{"compound": "Co2ZnGe2", "space_group": "P-3m1", "method": "r²SCAN", "volume per atom [Å³/atom]": 13.2}
{"compound": "OsTe2", "space_group": "Pa-3", "method": "r2SCANh", "total magnetic moment per atom [μB per atom]": 0.00}
{"compound": "Ti6C4Sb3", "space_group": "P-6m2", "method": "r²SCAN", "enthalpy of formation [eV/atom]": -0.79}
{"compound": "rock-salt ScSb", "space_group": "Fm-3m", "experimental value": "formation enthalpy -224 kJ/mol (298 K, direct synthesis calorimetry)", "method": "r2SCAN+rVV10", "enthalpy of formation [eV/atom]": -1.13}
{"compound": "(001) Sr2NiSi2 surface", "space_group": "C2/m", "system": "non-spin-polarized", "method": "r²SCAN", "WF [eV]": 2.41}
{"compound": "(201) Pt8GaAs surface", "space_group": "P4/m", "method": "r2SCAN+rVV10", "WF [eV]": 5.10}
{"compound": "Na2LaNbO5", "space_group": "P4/nmm", "method": "r²SCAN", "density [g/cc]": 4.37, "E_hull (compound itself excluded from the hull) [meV atom⁻¹]": 54, "E_coh [eV/atom]": 5.82}
{"compound": "Sr5O2(AsO3)(AsO4)", "space_group": "P1", "system": "(100) face", "method": "r²SCAN", "specific surface energy [J/m^2]": 0.60}
{"compound": "Sc2B3C", "space_group": "Imm2", "method": "r²SCAN", "enthalpy of formation [eV/atom]": -0.68}
{"compound": "CaGeO3", "space_group": "I41/a", "system": "(100) surface", "method": "r²SCAN", "specific surface energy [J/m^2]": 1.95}
{"compound": "AlO(OH)", "space_group": "Pnma", "method": "HSE", "theoretical minimum direct energy gap [eV]": 7.36}
{"compound": "CsLa7Ge3Te5", "space_group": "P21/m", "method": "r²SCAN", "volume per atom [Å³/atom]": 35.5}
{"compound": "CoCu12", "space_group": "Im-3", "method": "GGA-PBEsol", "maximum magnetic moment on an individual atom [μB]": 1.06, "volume magnetization μ_0M [T]": 0.00, "absolute spin polarisation at the Fermi level [%]": 0.00, "energy of the lowest non-ferromagnetic order relative to the ferromagnetic state [meV per magnetic atom]": -29}
{"compound": "BaCaW2O8", "space_group": "C2/m", "method": "an estimate of Ce³⁺'s light (r2SCAN+U ΔSCF and a learned potential's force constants)", "estimated Ce³⁺ Stokes shift [eV]": 0.38, "predicted full width at half maximum of each of the two Ce³⁺ emission sub-bands at 300 K [meV]": 261}
{"compound": "K3MoO5", "space_group": "P-3m1", "method": "r2SCAN+U", "theoretical E_gap [eV]": 1.98}
{"compound": "GeSiSe3", "space_group": "P21/c", "method": "r2SCAN+D4", "volume per atom [Å³/atom]": 25.8}